rigid-ion Morse (force field) run on O8 Si2 Sn1 Ti1 in Immm, orthorhombic (remark: without LO-TO splitting) finished: highest optical phonon frequency at Γ = 988 1/cm
PBE run on silver niobate (AgNbO3) in R3c, rhombohedral (remark: doubtful: it includes the strain energy of another functional's geometry) finished: heat of formation = -1.85 eV/atom
PBE run on ordered Ta0.5Nb0.5Co3 in P4/mmm, tetragonal, [001] axis strained uniaxially by +1.6% finished: ⟨ε_⊥⟩ = -0.490 %
PET-OMat-S (machine-learned potential) run on ordered AuGa1.75Al0.25 in Amm2, orthorhombic finished: lowest optical-branch frequency at the BZ center (negative for an imaginary mode) = 38.44 1/cm
GFN1-xTB (tight binding) run on ordered Ge0.5Si2.5N4 in R-3m, rhombohedral finished: computed band gap = 2.12 eV
PBE run on Cd3 S1 Se5 Zn3 in P3m1, trigonal finished: volume = 26.0 Å^3/atom
MS2 run on As2 Mn1 O6 in P-31m, trigonal (remark: doubtful: it includes the strain energy of another functional's geometry) finished: heat of formation = -1.51 eV/atom
PBE run on CoNi3Si4 in R3 finished: heat of formation = -0.45 eV/atom
LDA run on As2 Sn1 Te4 in I-4m2, tetragonal finished: computed band gap = 0.00 eV
LDA run on ordered AlAs0.75P0.25 in P-43m, cubic finished: computed band gap = 1.21 eV
WC run on ordered Sn0.125Si0.875 in P3m1, trigonal finished: computed band gap = 0.00 eV
LDA (VWN) run on Cr2FeRuN in P4/mmm finished: density of states within about 0.2 eV of the Fermi energy = 1.189 states/eV per atom
PBE run on Al2 Ga1 N4 Y1 in Cmmm, orthorhombic, +4.5% (010) biaxial strain finished: first-shell N bond distance (max.) = 2.346 Å, out-of-plane strain ε_⊥ for the (010) orientation = -4.053 %
PBE run on Ta2NbMoCo8 in P3m1, +2.4% biaxial strain in the (0001) plane finished: density of states within about 0.4 eV of the Fermi energy = 1.497 states/eV per atom, spin polarization ratio near the Fermi energy = -12.61 %, highest spin moment of any atom = 1.266 μB, strain energy per atom = 15.61 meV/atom, mean in-plane stress (negative in compression) = 8.636 GPa
LDA run on ordered Ta0.5Nb0.5C in R-3m, rhombohedral, +0.75% (0001) biaxial strain finished: density of states within about 0.2 eV of the Fermi energy = 0.335 states/eV per atom, average band velocity magnitude at E_F = 7.568 10⁵ m/s, strain energy per atom = 2.048 meV/atom, mean in-plane stress (negative in compression) = 4.728 GPa
MACE-MPA-0 (machine-learned potential) run on ordered Ga0.25Al0.75P0.75As0.25 in R3m, rhombohedral finished: volume = 21.4 Å^3/atom
PET-MAD-S 1.6 (machine-learned potential) run on Ag1 P1 S2 in R-3, rhombohedral (remark: without LO-TO splitting) finished: highest optical phonon frequency at Γ = 469 1/cm
PET-OMat-S (machine-learned potential) run on Y4AgHg2In in R-3m (remark: without LO-TO splitting) finished: highest optical phonon frequency at Γ = 137 1/cm
LDA run on Se2 Si1 Sn2 Te4, 2D form finished: density of states within about 0.2 eV of the Fermi energy = 0.386 states/eV per atom
MACE-MPA-0 (machine-learned potential) run on Mn3IrAl3Sn in P-6m2 (remark: without LO-TO splitting) finished: highest optical phonon frequency at Γ = 290 1/cm
PBE run on ordered Zr0.5Hf0.5N in P4/mmm, tetragonal, in the unit cell of ZrTiN2 finished: density of states within about 0.2 eV of the Fermi energy = 0.282 states/eV per atom, average band velocity magnitude at E_F = 10.78 10⁵ m/s
PBEsol run on Nb1 O6 Pb2 Zr1 in P4/mmm, tetragonal finished: unit-cell edge length a = 4.090 Å, unit-cell edge length c = 8.189 Å, ρ_calc = 8.419 g/cm3, average distance from each atom to its closest neighbor = 2.198 Å, shortest Nb–neighbor distance in the first coordination shell = 1.996 Å, first-shell Nb bond distance (max.) = 2.045 Å
LDA run on Ga6 Nb1 V1 in C2/m, monoclinic finished: density of states within about 0.2 eV of the Fermi energy = 0.221 states/eV per atom
HSE06 run on ordered Cd0.5Zn0.5SnSb2 in Aem2, orthorhombic finished: computed band gap = 0.00 eV
PBEsol run on Fe1 Mn3 Ni12 in P4/mmm, tetragonal, +4.5% (001) biaxial strain, out-of-plane dimension fixed finished: density of states within about 0.4 eV of the Fermi energy = 0.964 states/eV per atom, spin polarization ratio near the Fermi energy = -8.21 %, highest spin moment of any atom = 3.196 μB
PBEsol run on tetragonal BaTiO3 in P4mm, on the lattice of PbTiO3 finished: average distance from each atom to its closest neighbor = 2.059 Å, Ba-site bond length averaged over the 8 nearest neighbours = 2.756 Å
r2SCAN+rVV10 run on titanium nitride (TiN) in P6_3/mmc, hexagonal finished: density of states within about 0.2 eV of the Fermi energy = 0.492 states/eV per atom
PBE run on Mo1 Si6 W2 in C2/m, monoclinic, -1.5% (001) biaxial strain finished: volume = 13.3 Å^3/atom
LDA (VWN) run on C15 TaCo2 in Fd-3m, cubic finished: density of states within about 0.2 eV of the Fermi energy = 1.605 states/eV per atom, highest spin moment of any atom = 0.000 μB
MS2 run on ordered W0.25Mo0.75Ru in P-6m2, hexagonal finished: computed band gap = 0.00 eV
PET-MAD-S 1.6 (machine-learned potential) run on niobium nitride (NbN) in I4_1md, tetragonal finished: volume = 10.9 Å^3/atom; vs experiment: NbN (Fm-3m): volume 10.52 Å³/atom (diffraction)
PBEsol run on ordered MgS0.25Se0.5Te0.25 in P3m1, trigonal finished: volume = 26.8 Å^3/atom